Calculated properties

* hexagonal Mo5HfN6 in P-6m2: GGA-PBE enthalpy of formation -0.57 eV/atom
* fluorite MgF2 in Fm-3m, -2% uniaxial strain along [110]: vdW-DF-cx volume 10.3 Å^3/atom [experimental value: unstrained MgF2 (P42/mnm): volume 10.73 Å³/atom (diffraction)]
* WReS3Se in P3m1: LDA magnetic moment per atom 0.00 Bohr magnetons per atom
* TaMoN in P4/nmm: r²SCAN volume 12.4 Å^3/atom [experimental value: volume 12.34 Å³/atom (diffraction)]
* Rb2PbO3 in Cmcm, -0.8% uniaxial strain along [100]: PBE+D3 E(ε) − E(0) 0.249 meV/atom, applied uniaxial stress (σ > 0 for tension) -0.486 GPa
* ilmenite FeTiO3 in R-3, +2% biaxial strain in the (0001) plane: vdW-DF-C09 DOS within ~0.2 eV of E_F 0.448 states/eV per atom, DOS spin polarization near E_F -100 %, highest spin magnetic moment among all atomic sites 3.613 μ_B [experimental value: unstrained FeTiO3 (R-3): ordered moment 4 μB (for Fe, approximate, neutron diffraction)]
* KH2N in P42/ncm: PBE+D3(BJ) enthalpy of formation -0.42 eV/atom [experimental value: KH2N (P21/m): formation enthalpy -28.3 kcal/mol, or -0.307 eV/atom (298 K)]
* tetragonal tungsten triselenide in P-421m, +1.6% biaxial strain in the (001) plane: PBE+D3(BJ) unit-cell edge length a 11.99 Å, cell parameter along the c axis 3.831 Å, volumetric mass density 5.076 g/cm3, average nearest-neighbour interatomic distance 2.310 Å, minimum first-shell coordination distance d_min of W 2.267 Å, longest W bond length in the first coordination shell 2.437 Å
* TaReS2Se2 in P3m1: GGA-PBEsol (remark: doubtful: it includes the strain energy of another functional's geometry) enthalpy of formation -0.64 eV/atom
* AuIn2 in Fm-3m: PET-OMat-S (machine-learned potential) volume 24.5 Å^3/atom [experimental value: volume 22.91 Å³/atom (diffraction)]
* InGa4AlN6 in P3m1: PET-OMAD-S (machine-learned potential) C44 73.68 GPa, Poisson's ratio ν_H in the Hill approximation 0.278, Vickers hardness (empirical model) 13.43 GPa, isotropic aggregate V_P 7.013 km s⁻¹, polycrystalline shear wave velocity 3.890 km s⁻¹, θ_D from the mean sound velocity 565.3 K
* germanium diiodide, free-standing 2D crystal: GGA-PBEsol conduction band minimum below the vacuum level 3.74 eV